Simulation summary

With DFT (PBE), we obtain for Au1 Pd1 Zn2 (space group No. 225) an enthalpy of formation of -0.38 eV per atom.
Calculations on Nb1 S6 Ta1 W1 (space group No. 8) with r2SCAN+rVV10 (remark: doubtful: it includes the strain energy of another functional's geometry) yield an enthalpy of formation of -1.19 eV per atom.
With PET-OMat-S (machine-learned potential), we obtain for marcasite-type ruthenium diantimonide (space group No. 58) an enthalpy of formation of -0.22 eV per atom. In the lab, it shows a formation enthalpy of -50.4 kJ/mol (give or take 0.016, by direct synthesis calorimetry).
Calculations on As1 Nb2 P1 (space group No. 7) with r2SCAN+D3(BJ)-ATM yield an enthalpy of formation of -0.97 eV per atom.
Calculations on C1 N2 Zr3 (space group No. 71) with PET-OMat-S (machine-learned potential) yield an enthalpy of formation of -1.56 eV per atom.
With MACE-MPA-0 (machine-learned potential), we obtain for Hf3 S2 Se3 Te3 Zr1 (space group No. 8) (remark: doubtful: it includes the strain energy of another functional's geometry) an enthalpy of formation of -1.20 eV per atom.
With PET-OMAD-S (machine-learned potential), we obtain for Pb4 S2 Se1 Te1 (space group No. 160) an enthalpy of formation of -0.49 eV per atom.
Calculations on N4 Nb1 Ti2 V1 (space group No. 47) with DFT (PBEsol) yield an enthalpy of formation of -1.57 eV per atom.